Calculated properties

Task: estimate the DFT (LDA) result for antiperovskite Co3FeN (-1.2% uniaxial strain along [110]).
Answer: magnetic moment 1.43 Bohr magnetons per atom

Task: estimate the hybrid DFT (HSE06) result for Rh5CuAl6 intermetallic (Cmmm, #65).
Answer: electronic DOS in a window of about ±0.4 eV centered on the Fermi energy 0.267 states/eV per atom

Task: estimate the GFN1-xTB (tight binding) result for In8P4As3Sb (P3m1, #156).
Answer: average volume per atom 27.9 Å³/atom

Task: estimate the PBE0 result for BeCN2 (I-42d, #122) (-0.75% biaxial strain in the (001) plane).
Answer: computed smallest direct gap 6.637 eV

Q: What does HSE06+D3 give for Bi4As2Se3 (P-3m1) (+0.75% uniaxial strain along [1-100])?
A: The a is 4.178 Å, the c-axis lattice parameter is 16.71 Å, the ρ is 8.078 g cm⁻³, the mean nearest-neighbour distance is 2.876 Å, the shortest Se nearest-neighbour distance is 2.835 Å and the maximum distance from Se to its first-shell neighbors is 3.078 Å.

Task: estimate the DFT-PBEsol result for Ce3FeSn intermetallic (Pm-3m, #221).
Answer: ρ 7.962 g cm⁻³, mean nearest-neighbour distance 2.700 Å, a 4.988 Å and mean Ce-site bond distance (CN = 2) 2.494 Å

Task: estimate the DFT-PBEsol result for awaruite (FeNi3).
Answer: electronic DOS in a window of about ±0.2 eV centered on the Fermi energy 0.731 states/eV per atom, Fermi velocity averaged over the Fermi surface 3.262 10⁵ m/s, spin polarization near the Fermi level -59.26 % and largest local spin magnetic moment μ_spin 2.832 μ_B
Experiment gives it an ordered moment of 2.97 μB (for Fe, neutron diffraction).

Q: What does DFT (r2SCAN) give for CeNF (R-3m, #166) (+3.6% shear strain between [1-100] and [0001]) (remark: doubtful)?
A: The direction-averaged hole mass m_h (harmonic mean) is 1.423 m_e.

Task: estimate the SevenNet-l3i5 (machine-learned potential) result for Ru2RhNi2Ga5 (R-3m) (remark: without LO-TO splitting).
Answer: highest-frequency Γ mode without LO–TO splitting 231 1/cm

Q: What does r²SCAN+rVV10 give for Ni4Fe2SeS3 (Cm, #8)?
A: The electronic DOS in a window of about ±0.2 eV centered on the Fermi energy is 0.530 states/eV per atom.

Q: What does hybrid DFT (HSE06) give for rhombohedral BiAlO3 (R3c)?
A: The electron band mass is 0.36 m_e.

Q: What does DFT-PBEsol give for GdPtSi (I41md)?
A: The electronic DOS in a window of about ±0.2 eV centered on the Fermi energy is 0.638 states/eV per atom, the spin polarization near the Fermi level is 0.94 % and the largest local spin magnetic moment μ_spin is 6.800 μ_B.

Task: estimate the DFT (r2SCAN) result for the sodium lithium tantalum sulfide NaLiTa2S4 (P-3m1, #164).
Answer: average volume per atom 16.7 Å³/atom

Q: What does MS-PBEl give for La3Cd2Sn2 intermetallic (Immm, #71)?
A: The electronic DOS in a window of about ±0.2 eV centered on the Fermi energy is 0.848 states/eV per atom.

Q: What does DFT-PBEsol give for orthorhombic silver aluminum oxide (-0.5% biaxial strain in the (001) plane)?
A: The average volume per atom is 12.5 Å³/atom.
As measured, unstrained AgAlO2 (Pna21) has a volume of 12.73 Å³/atom (diffraction).

Task: estimate the MACE-MPA-0 (machine-learned potential) result for CoMn intermetallic (P3m1, #156).
Answer: average volume per atom 10.8 Å³/atom

Task: estimate the r²SCAN+SOC result for the scandium cobalt aluminum germanide Sc2CoAl4Ge2 (I4/mmm, #139) (-3.6% biaxial strain in the (100) plane).
Answer: computed band-gap energy 0.00 eV

Task: estimate the r²SCAN+D3(BJ) result for C11H7AuIN (P-1, #2) (at 2 GPa) (remark: without LO-TO splitting).
Answer: highest-frequency Γ mode without LO–TO splitting 3222 1/cm

Q: What does DFT (r2SCAN) give for Ag4Mg5Al intermetallic (P4/mmm, #123) (remark: doubtful)?
A: The electronic DOS in a window of about ±0.2 eV centered on the Fermi energy is 0.294 states/eV per atom.

Task: estimate the hybrid DFT (HSE06) result for HfAlScMgO6 (R3, #146) (on the lattice of MgAlGaHfO6) (remark: doubtful).
Answer: direction-averaged hole mass m_h (harmonic mean) 1.198 m_e

Q: What does DFT-PBEsol give for Ti3Si4C7 (R3m, #160)?
A: The computed smallest direct gap is 1.164 eV.

Task: estimate the MACE-MPA-0 (machine-learned potential) result for Li5SbO4 (C2/m, #12) (remark: without LO-TO splitting).
Answer: highest-frequency Γ mode without LO–TO splitting 560 1/cm

Task: estimate the DFT (r2SCAN) result for Na9PTe3 (Pm-3m, #221).
Answer: average volume per atom 28.7 Å³/atom

Task: estimate the rev-vdW-DF2 result for Mo3NbS4Se4 (P-6m2, #187).
Answer: computed band-gap energy 0.00 eV